Crystal & Symmetry & System & Method & Remark & Result & experimental value \\
\hline
monoclinic ZrCo2NiGe4 & No. 6 & at the lattice parameters of ZrPt2NiGe4 & GGA-PBEsol & - & density of states within about 0.2 eV of the Fermi level 0.620 states/eV per atom & - \\
LaLuAl2O6 & P4/mmm & - & SevenNet-l3i5 (machine-learned potential) & - & formation energy -3.22 eV/atom & - \\
monoclinic SnReS4 & No. 10 & at 2 gigapascals & r2SCAN+rVV10 & - & calculated band gap 0.00 eV & - \\
triclinic La2FeCoO6 & No. 2 & - & MACE-MPA-0 (machine-learned potential) & - & lowest optical phonon at the zone centre (negative if imaginary) 75.76 cm⁻¹ & - \\
trigonal NaLiNbSe2 & No. 156 & - & vdW-DF-cx & - & formation energy -0.72 eV/atom & - \\
1T-SnSe2 & P-3m1 & - & PBE+D3(BJ) & without LO-TO splitting & highest zone-center phonon frequency 240 cm-1 & - \\
CaSrNb2O6 & P4/mmm & - & MACE-MPA-0 (machine-learned potential) & without LO-TO splitting & highest zone-center phonon frequency 653 cm-1 & - \\
monoclinic TaPtSe4 & No. 10 & - & PBE+D3(BJ) & - & formation energy -0.44 eV/atom & - \\
SnZnSe2 & - & freestanding sheet, at the lattice parameters of SnZnS2 & GGA-PBEsol & doubtful & ionization energy 4.60 eV & - \\
trigonal Ni3Ag2Cu3In4 & No. 156 & - & GGA-PBEsol & - & volume 15.1 Å³/atom & - \\
ZnGeN2 & P-6m2 & - & LDA & - & volume 12.2 Å³/atom & ZnGeN2 (Pna21): volume = 11.40 Å³/atom (diffraction) \\
trigonal HfSSe & No. 164 & - & PET-OMat-S+D3(BJ) (machine-learned potential) & - & bulk modulus 41 GPa & - \\
rhombohedral ordered Ga0.5Al1.5O3 & No. 146 & sheared by +2.25% between the [1-100] and [11-20] axes & HSE & doubtful: it includes the strain energy of another functional's geometry & energy relative to the unstrained cell 2.035 meV/atom & - \\
trigonal ScBN2 & No. 156 & at the lattice parameters of AlBN2 & GGA-PBE & - & calculated band gap 2.01 eV & - \\
hexagonal ordered CdS0.5Se0.5 & No. 186 & - & r²SCAN & - & lowest optical phonon at the zone centre (negative if imaginary) 26.82 cm⁻¹ & - \\
InGaN2 & Pmc21 & - & LDA & doubtful: it includes the strain energy of another functional's geometry & formation energy -0.62 eV/atom & - \\
monoclinic Ge2SiN4 & No. 11 & biaxially strained by -1.5% in the (001) plane & SevenNet-l3i5 (machine-learned potential) & - & volume 11.7 Å³/atom & - \\
tetragonal Mg2SO & No. 123 & - & GGA-PBEsol & - & lattice constant a 3.401 Å; lattice constant c 4.756 Å; density 2.917 g/cm³; mean distance to the nearest neighbour 2.378 Å; shortest distance from S to its first shell of neighbours 2.378 Å; longest distance from S to its first shell of neighbours 2.405 Å & - \\
monoclinic HfVO4 & No. 7 & FM & r²SCAN & - & net magnetic moment 0.17 μB/atom & - \\
tetradymite-type Sb2SeTe2 & No. 166 & biaxially strained by +0.75% in the (0001) plane & LDA & - & volume 29.4 Å³/atom & unstrained Sb2SeTe2 (R-3m): volume = 30.32 Å³/atom (302 K, diffraction) \\
monoclinic InGa2Al3P6 & No. 6 & - & r²SCAN & - & hole mass (harmonic mean over directions) 0.328 m_e & - \\
ReSSe & - & freestanding sheet & GGA-PBEsol & - & density of states within about 0.2 eV of the Fermi level 0.267 states/eV per atom & - \\
rock-salt PbSe & - & - & GGA-PBE & - & bulk modulus 47 GPa & bulk modulus = 50 GPa \\
tetragonal Sn2PbSi5 & No. 111 & - & r²SCAN & - & volume 25.7 Å³/atom & - \\
IrO2 & - & freestanding sheet & vdW-DF & - & lowest optical phonon at the zone centre (negative if imaginary) 401.3 cm⁻¹ & - \\
spinel MnCr2S4 & No. 227 & - & GGA-PBE & not the ground state & density 3.680 g/cm³; mean distance to the nearest neighbour 2.394 Å; lattice constant a 10.12 Å; mean distance from the Mn site to its 4 nearest neighbours 2.382 Å & a = 10.07 Å (spinel) \\
orthorhombic TiTa2W2C5 & No. 44 & - & r²SCAN & - & density of states within about 0.2 eV of the Fermi level 0.395 states/eV per atom & - \\
hexagonal ordered Ni2Ge0.5Si0.5 & No. 187 & - & r²SCAN & - & density of states within about 0.2 eV of the Fermi level 0.567 states/eV per atom & - \\
orthorhombic KScTi2O6 & No. 38 & - & LDA & - & hole mass (harmonic mean over directions) 1.661 m_e & - \\
hexagonal GaBNP & No. 187 & - & PBE+D3(BJ) & - & formation energy -0.08 eV/atom & - \\
MgScS2I & I-4m2 & - & GGA-PBEsol & - & volume 26.2 Å³/atom & - \\
tetragonal Hf2SnSiO8 & No. 119 & biaxially strained by -1.5% in the (110) plane & r²SCAN & doubtful & hole mass (harmonic mean over directions) 3.854 m_e & - \\